First-principles data

CaRh3CdSn (P3m1); DFT (PBE); mass per unit volume: 9.13 g/cm^3; decomposition energy (negative if stable): -4 meV per atom; cohesive energy Ec: 4.24 eV per atom; DOS at EF: 0.26 per eV per atom
Ag2HgSiSe4 (Pc); r2SCAN+rVV10; E_f: -0.30 eV per atom
SbAsSe3 (R3m); DFT (r2SCAN); E_f: -0.16 eV per atom
Hf5Ti3Ge4O24 (C2); PBE0; calculated bandgap: 5.28 eV
BiAlTeO6 (P6322); DFT (r2SCAN); electron band mass: 0.59 m0
CaRh2O4 (Pnma); DFT (r2SCAN); E_f: -1.66 eV per atom
HfTiMo (Imma); anisotropic Eliashberg theory in PBEsol; superconducting critical temperature Tc (anisotropic Migdal–Eliashberg): 4.8 K
NaRaCoH6 (F-43m); DFT (r2SCAN); maximum electromechanical coupling coefficient k_t²: 18.8 %; maximum longitudinal piezoelectric stress coefficient: 0.94 C m⁻²; maximum effective transverse piezoelectric coefficient e31,f: 1.56 C m⁻²; (e31,f²/ε)_max: 18.7 GPa; piezoelectric d coefficient for hydrostatic loading: 0.0 pC/N; highest piezoelectric coupling k² for thickness-shear vibration: 61.5 %
La3VC3 (Cmcm); DFT (r2SCAN); E_f: -0.23 eV per atom
BaRhH2 (P3121); r2SCAN+rVV10; mass per unit volume: 6.86 g/cm^3; decomposition energy (negative if stable): 134 meV per atom; cohesive energy Ec: 3.60 eV per atom; DOS at EF: 0.35 per eV per atom
NaZn2ScS4 (P-3m1), temperature: 300; DFT (PBEsol); four-phonon scattering fraction for heat-carrying phonons at 300 K (BTE, PBEsol): 9 %; MFP above which phonons contribute half of κL at 300 K from the Boltzmann transport equation with PBEsol: 22.4 nm
Y3GaO6 (Cmc21); DFT (r2SCAN); calculated bandgap: 4.43 eV [measured: band gap = 5.49 eV (powder, UV-visible absorption)]
Ag3PF6 (P-31m); r2SCAN+rVV10; magnetic moment: 0.00 μB per atom
LiAlSnS4 (I-4); DFT (r2SCAN); magnetic moment: 0.00 μB per atom
Rb2LiPO4 (Cmc21); crystal optics for second-harmonic generation (r2SCAN's bands, shifted to HSE06's gap); birefringence at 1064 nm: 0.003
Pb2MgSe3 (Imm2); rev-vdW-DF2; calculated minimum vertical gap between the valence and conduction bands: 1.14 eV
TlSeCN (P4/nmm); r2SCAN+rVV10; lowest Γ-point optical vibrational wavenumber: 25 1/cm; maximum zone-center phonon frequency with LO-TO splitting: 2102 1/cm
Rb2Nb2OSe5 (P21); DFT (r2SCAN); electronic part of the relative permittivity (εel): 5.73
MgHfNb2N4 (P-3m1); DFT (r2SCAN); magnetic moment: 0.00 μB per atom
NaSbSe2 (C2/c); DFT (r2SCAN); static dielectric constant: 29.8
BeScBr (P-3m1); isotropic Eliashberg theory in PBEsol; superconducting Tc within the isotropic approximation to Eliashberg theory: 1.3 K
GeSbTe2Cl (R3m); r2SCAN+rVV10; magnetic moment: 0.00 μB per atom
ScZrH3 (P4/nmm); DFT (r2SCAN); volume per atom: 10.7 Å³/atom
LiMg2Sn (I4/mmm); DFT (r2SCAN); spectral width of the hyperbolic region: 0.00 eV; chroma: 8; L*: 83; colour coordinate a*: -4; b*: -7; lowest principal plasma energy: 4.21 eV
AgSiF5 (I-4); DFT (r2SCAN); mass per unit volume: 4.14 g/cm^3; decomposition energy (negative if stable): 55 meV per atom; cohesive energy Ec: 4.44 eV per atom
VSbO4 (P21/m); hybrid DFT (HSE06); calculated bandgap: 3.16 eV
CaYRh4 (F-43m); anisotropic Eliashberg theory in PBEsol; superconducting critical temperature Tc (anisotropic Migdal–Eliashberg): 0.5 K
Ca2Al7Si (P4mm); DFT (r2SCAN); volume per atom: 20.6 Å³/atom
beta-gallium oxide hydroxide; a switching path (energies and Berry phases in r2SCAN+D4); ideal polarisation reversal field: 12.9 MV/cm
BaCaNCl (P21/m), spin polarization neglected; r2SCAN+rVV10; E_f: -1.73 eV per atom
Tl6PdO3 (P-31m); hybrid DFT (HSE06); E_f: -0.40 eV per atom
Na2Li4Br3Cl3 (Cm); DFT (r2SCAN); static dielectric constant: 4.6